Calculated properties

We ran DFT-PBEsol on InLiS2 in No. 115 (remark: without LO-TO splitting) and found that its top optical phonon is 380 cm-1. Experimentally, InLiS2 (Pna21) has a highest zone-centre phonon of 400 cm⁻¹ (at room temperature, by infrared reflectivity, on a single crystal). When BiTaNa2O6 in No. 146 (-0.8% isotropic strain within the (10-10) plane) is calculated with DFT-PBEsol (remark: without LO-TO splitting), the top optical phonon is 812 cm-1. When Ga3AlCaO7 in No. 1 (+2% strain applied along the [010] axis) is calculated with DFT-r2SCAN (remark: without LO-TO splitting), the top optical phonon is 878 cm-1. When ZrTi2CdIn2 in I4/mmm is calculated with PET-OMat-S (machine-learned potential) (remark: without LO-TO splitting), the top optical phonon is 231 cm-1. We ran DFT-PBEsol on SnPb4STe4 in No. 166 (+1% isotropic strain within the (10-10) plane) (remark: without LO-TO splitting) and found that its top optical phonon is 180 cm-1. We ran DFT-PBEsol on TlRbCs2Cl4 in No. 139 (+1% strain applied along the [001] axis) (remark: without LO-TO splitting) and found that its top optical phonon is 135 cm-1. When Tl3IBr2 in Immm is calculated with BEEF-vdW (remark: without LO-TO splitting), the top optical phonon is 72 cm-1. When ordered Mg0.5Cd0.5S0.25Te0.75 in No. 8 (-2.4% isotropic strain within the (001) plane) is calculated with DFT-PBEsol (remark: without LO-TO splitting), the top optical phonon is 303 cm-1. When RuMo2 in No. 139 (lattice parameters set to Ta2Ru values) is calculated with DFT-PBEsol (remark: without LO-TO splitting), the top optical phonon is 221 cm-1. When AuNi5 in No. 123 is calculated with MACE-MPA-0 (machine-learned potential) (remark: without LO-TO splitting), the top optical phonon is 248 cm-1. When ZnTe in F-43m (+1.5% shear strain between [001] and [110]) is calculated with PBEsol+U (remark: without LO-TO splitting), the top optical phonon is 183 cm-1. Experimentally, unstrained ZnTe (zinc blende, F-43m) has a highest zone-centre phonon of 177 cm⁻¹ (single crystal, 300 K, off-resonance Raman). When ordered K0.5Rb0.5HF2 in No. 97 is calculated with DFT-PBEsol (remark: without LO-TO splitting), the top optical phonon is 1646 cm-1. When Xe in No. 194 is calculated with HSE06+D3 (remark: without LO-TO splitting), the top optical phonon is 32 cm-1. When Ga2MnV in No. 216 is calculated with MACE-MPA-0 (machine-learned potential) (remark: without LO-TO splitting), the top optical phonon is 212 cm-1. When cubic MoBaO3 (-3% [111] uniaxial strain, lateral dimensions fixed) is calculated with PET-OMAD-S (machine-learned potential) (remark: without LO-TO splitting), the top optical phonon is 593 cm-1. When ordered Cd0.2Zn0.8S0.6Te0.4 in No. 160 (-1.5% isotropic strain within the (11-20) plane) is calculated with Stillinger-Weber (force field) (remark: without LO-TO splitting), the top optical phonon is 450 cm-1. When 2H-NbS2 in P63/mmc (-2.4% biaxial strain in the (0001) plane) is calculated with GFN1-xTB (tight binding) (remark: doubtful: it relaxed to a cell whose proportions differ from the given one's by over 8%; without LO-TO splitting), the top optical phonon is 374 cm-1. Experiment gives unstrained NbS2 (3-layer polytype, R3m) a highest zone-centre phonon of 450 cm⁻¹ (Raman spectroscopy). We ran SevenNet-0 (machine-learned potential) on VW2Al3 in No. 123 (lattice parameters set to Ta3W2V values) (remark: without LO-TO splitting) and found that its top optical phonon is 235 cm-1. When Mo2Ge3 in No. 139 is calculated with PET-OMat-S (machine-learned potential) (remark: without LO-TO splitting), the top optical phonon is 211 cm-1. We ran DFT-HSE06 on Ir2LaB2N in No. 139 (-0.8% strain applied along the [001] axis) (remark: without LO-TO splitting) and found that its top optical phonon is 1120 cm-1. We ran DFT-r2SCAN on KIBr2 in No. 166 (remark: without LO-TO splitting) and found that its top optical phonon is 163 cm-1. We ran DFT-PBEsol on ordered In0.6Ga0.4N in No. 119 (remark: without LO-TO splitting) and found that its top optical phonon is 629 cm-1. We ran PET-OMat-S (machine-learned potential) on NaInSeTe in R3m (remark: without LO-TO splitting) and found that its top optical phonon is 239 cm-1. When Ti5MoSb2 in P-4m2 is calculated with DFT-PBEsol (remark: without LO-TO splitting), the top optical phonon is 300 cm-1.